Computed values

Task: estimate the N12 result for barium praseodymium aluminum oxide (BaPrAlO$_{4}$) (Fmm2) (remark: doubtful: it relaxed to a cell whose proportions differ from the given one's by over 8%).
Answer: max. atomic spin moment m$_{s}$ 1.924 Bohr magnetons

Task: estimate the hybrid DFT (HSE06) result for AgFe2SbTe4 (Fmm2) (remark: not the ground state).
Answer: max. atomic spin moment m$_{s}$ 3.574 Bohr magnetons

Task: estimate the DFT (PBEsol) result for 2H beta-CuCNS.
Answer: electron effective mass m* 0.77 m₀

Q: What does DFT (r2SCAN) give for Hf$_{4}$Cu$_{3}$ intermetallic (I4/mmm)?
A: The volume is 17.4 Å³/atom.

Task: estimate the DFT (PBEsol) result for UCo$_{4}$Al intermetallic (F$\bar{4}$3m).
Answer: softest optical mode frequency at q = 0 (negative if unstable) -90.63 1/cm

Task: estimate the rSCAN result for L21 TiRu$_{2}$Ga.
Answer: volume 13.9 Å³/atom

Q: What does HSE06+D3(BJ) give for C$_{8}$H$_{18}$N$_{2}$O$_{4}$ (C2/m)?
A: The theoretical E$_{g}$ is 6.92 eV.

Task: estimate the DFT (r2SCAN) result for Ca$_{4}$SbSe$_{2}$Cl (I4/mmm).
Answer: compression modulus 43 GPa

Q: What does DFT (PBEsol) give for ScHfNO$_{2}$ (I2$_{1}$2$_{1}$2$_{1}$)?
A: The ΔH$_{f}$ is -2.85 eV atom⁻¹.

Task: estimate the vdW-DF-cx result for Cd$_{5}$Ir$_{6}$Al intermetallic (Immm).
Answer: DOS within ~0.4 eV of E$_{F}$ 0.863 states/eV per atom

Task: estimate the hybrid DFT (HSE06) result for Ba2LuRuO6 (Fm-3m) (started as Fm-3m).
Answer: unit-cell edge length a 8.280 Å, ρ 7.566 g/cm³, avg. NN distance r$_{NN}$ 2.168 Å and minimum distance from Ru to any other atom 1.947 Å
In experiments on it, a = 8.272 Å (diffraction).

Task: estimate the DFT (PBEsol) result for Co$_{3}$Ni intermetallic (P$\bar{6}$m2) (remark: doubtful: differences from other cells or methods may come from unequal k-meshes, smearings or other settings).
Answer: magneto-crystalline anisotropy energy per atom (positive values indicate an easy axis) 0.016 meV per atom and magnetocrystalline anisotropy constant K (K > 0 for an easy axis) 0.244 MJ/m³